Crystal	Symmetry	System	Theory	Result	observed
B4PN3	No. 215	-	PBEsol	static dielectric constant 8	-
Cd4S2SeTe	Cm	+3% uniaxial strain along [010]	SevenNet-0 (machine-learned potential)	volume 30 Å³ per atom	-
hcp Mg	-	-	PBE+D3(BJ)	density of states within about 0.2 eV of the Fermi level 0.330 states/eV per atom; mean Fermi velocity 10.65 10⁵ m/s	-
Fe3SeO6	No. 146	-	PET-OMat-S (machine-learned potential)	shear modulus (Hill average) 52.02 GPa; Young's modulus (Hill average) 125.7 GPa; elastic constant C11 155.8 GPa; elastic constant C12 57.31 GPa; elastic constant C13 26.77 GPa; elastic constant C33 124.3 GPa	-
Ti3Co3GeSi2	No. 189	-	MACE-MPA-0 (machine-learned potential)	shear modulus (Hill average) 76.19 GPa; Young's modulus (Hill average) 200.5 GPa; elastic constant C11 265.3 GPa; elastic constant C12 119.5 GPa; elastic constant C13 158.1 GPa; elastic constant C33 234.2 GPa	-
GaAlP2	No. 160	-	PBE	volume 21 Å³ per atom	-
PtCrO2	No. 12	-	LDA	net magnetic moment 0.0 μB per atom	-
ScAg4	No. 87	at 2 GPa	PBEsol	density of states at the Fermi level 0.349 states/eV per atom	-
L12 LaPd3	Pm-3m	-	AM05	density of states within about 0.2 eV of the Fermi level 0.244 states/eV per atom; mean Fermi velocity 7.574 10⁵ m/s	-
In4GaBi5	No. 119	-	PBE	shear modulus (Hill average) 13.17 GPa; Young's modulus (Hill average) 34.64 GPa; elastic constant C11 50.31 GPa; elastic constant C12 17.98 GPa; elastic constant C13 25.21 GPa; elastic constant C33 42.93 GPa	-
Zr5CoSb9	P4/n	-	PBE	largest spin moment on one atom 0.000 μB	-
Nb4TaN5	No. 187	+2% uniaxial strain along [0001]	RPBE	density of states within about 0.2 eV of the Fermi level 0.075 states/eV per atom	-
Y2Mn2O7	No. 227	+1% biaxial strain in the (110) plane	PBEsol	volume 11 Å³ per atom	unstrained Y2Mn2O7 (Fd-3m): volume 11.03 Å³/atom (diffraction)
β-SiC	-	+1.2% uniaxial strain along [110]	PBEsol+D3(BJ)	energy relative to the unstrained cell 2.063 meV/atom; uniaxial stress, positive in tension 5.343 GPa	-
AlWMo	No. 44	at 16 GPa	PBE	density of states within about 0.2 eV of the Fermi level 0.597 states/eV per atom; mean Fermi velocity 5.125 10⁵ m/s	-
Pb3Se2Te	No. 12	+1% biaxial strain in the (001) plane	LDA	volume 29 Å³ per atom	-